Q: What does PBE give for Ba(IO₃)₂ [C2/c, #15]?
A: The computed minimum vertical gap between the valence and conduction bands is 3.56 eV.

Task: estimate the PBE result for Zn₂NCl [Pna2₁, #33].
Answer: computed minimum vertical gap between the valence and conduction bands 2.19 eV
In experiments on it, the band gap is 3.21 eV.

Q: What does HSE06 give for CsKCu₄P₂ [R3m, #160]?
A: The computed minimum vertical gap between the valence and conduction bands is 2.38 eV, the D_calc is 3.66 g/cm^3 and the energy above the lowest-energy combination of other phases is 14 meV per atom.

Q: What does PBE give for HfTi₂N₃Br₃ [P2₁/m, #11]?
A: The computed minimum vertical gap between the valence and conduction bands is 0.91 eV.

Q: What does HSE06 give for ScHSe [P6̄m2, #187]?
A: The computed minimum vertical gap between the valence and conduction bands is 1.48 eV.

Task: estimate the HSE06 result for Ru₃As₂P₄ [Pnnm, #58].
Answer: computed minimum vertical gap between the valence and conduction bands 1.66 eV

Q: What does HSE06 give for Cs₂TlF₅ [Cmcm, #63]?
A: The computed minimum vertical gap between the valence and conduction bands is 5.11 eV.

Task: estimate the r2SCAN result for Li₂PbO₂ [Pmn2₁, #31] (spin-restricted).
Answer: computed minimum vertical gap between the valence and conduction bands 3.21 eV

Task: estimate the r2SCAN result for Eu(N3)F [Cmcm].
Answer: computed minimum vertical gap between the valence and conduction bands 0.51 eV

Task: estimate the HSE06 result for KWSbO6 [P4/nmm].
Answer: computed minimum vertical gap between the valence and conduction bands 3.99 eV

Q: What does r2SCAN give for CsAgF₅ [P2₁, #4]?
A: The computed minimum vertical gap between the valence and conduction bands is 1.00 eV.

Q: What does HSE06 give for Li2HgO2 [I4/mmm]?
A: The computed minimum vertical gap between the valence and conduction bands is 4.55 eV.

Q: What does r²SCANh give for LiCo₂O₄ [P2/m, #10]?
A: The computed minimum vertical gap between the valence and conduction bands is 1.65 eV and the D_calc is 4.90 g/cm^3.

Task: estimate the HSE06 result for SnAs2S [Pmn21].
Answer: computed minimum vertical gap between the valence and conduction bands 0.53 eV

Task: estimate the HSE06 result for RbK₂AlF₆ [Fm3̄m, #225].
Answer: computed minimum vertical gap between the valence and conduction bands 8.25 eV

Q: What does HSE06 give for RbNaTe [Pbca, #61]?
A: The computed minimum vertical gap between the valence and conduction bands is 2.62 eV and the computed band gap in the presence of spin-orbit coupling is 2.42 eV.

Task: estimate the HSEsol result for BaY₂Se₄ [C2/m, #12].
Answer: computed minimum vertical gap between the valence and conduction bands 2.49 eV, D_calc 4.71 g/cm^3 and energy above the lowest-energy combination of other phases 45 meV per atom
Experiment gives BaY2Se4 (CaFe2O4 type, Pnma) a density of 5.23 g/cm³ (pycnometric).

Q: What does r2SCAN give for KRhF₇ [R3, #146]?
A: The computed minimum vertical gap between the valence and conduction bands is 0.23 eV.

Task: estimate the HSE06 result for Lu₃Zn₃Ge₂TaO₁₄ [P321, #150].
Answer: computed minimum vertical gap between the valence and conduction bands 5.19 eV, computed band gap in the presence of spin-orbit coupling 5.10 eV, D_calc 7.38 g/cm^3 and energy above the lowest-energy combination of other phases 78 meV per atom

Q: What does HSE06 give for Rb₅Te₂Br [R3m, #160]?
A: The computed minimum vertical gap between the valence and conduction bands is 2.61 eV.

Q: What does HSE06 give for HfONH [I4/m, #87]?
A: The computed minimum vertical gap between the valence and conduction bands is 4.44 eV.

Q: What does HSE06 give for K2SnAs2 [Ibam]?
A: The computed minimum vertical gap between the valence and conduction bands is 1.87 eV.

Q: What does HSE06 give for ErAgF₄ [P4/mmm, #123] (remark: 4f levels left out)?
A: The computed minimum vertical gap between the valence and conduction bands is 4.79 eV.

Task: estimate the HSE06 result for TeO₂ [Fdd2, #43].
Answer: computed minimum vertical gap between the valence and conduction bands 5.20 eV
Experiment gives TeO2 (alpha-TeO2 (paratellurite), P41212) a smallest direct gap of 3.79 eV (powder, diffuse reflectance spectroscopy).